PBEsol predicts that the strontium gold bismuth antimonide Sr$_{2}$Au$_{2}$BiSb (P$\bar{4}$m2) has a mean atomic volume of 28.5 Å^3/atom. PBEsol gives ordered Mg$_{0.75}$Zn$_{0.25}$Te (P$\bar{4}$3m) a mean atomic volume of 32.0 Å^3/atom. MEAM (force field) predicts that D022 VPd3 (I4/mmm) (-1% biaxial strain in the (001) plane) has a mean atomic volume of 14.4 Å^3/atom. In the lab, unstrained VPd3 (I4/mmm) shows a volume of 14.34 Å³/atom (diffraction). PET-OMat-S (machine-learned potential) gives AuRhIr$_{2}$Ba$_{2}$B$_{4}$ (C222) a mean atomic volume of 18.2 Å^3/atom. LDA gives YIr intermetallic (P6$_{3}$/mmc) a mean atomic volume of 21.4 Å^3/atom. Experiment gives YIr (Pm-3m) a volume of 19.65 Å³/atom (diffraction). LDA predicts that MgW4AlC2 (P-6m2) has a mean atomic volume of 13.2 Å^3/atom. PET-OMAD-S (machine-learned potential) gives ordered CoSi$_{1.5}$Ge$_{0.5}$ (Pn$\bar{3}$m) a mean atomic volume of 12.9 Å^3/atom. SCAN+rVV10 gives Sn2STe (Pmn21) a mean atomic volume of 28.5 Å^3/atom.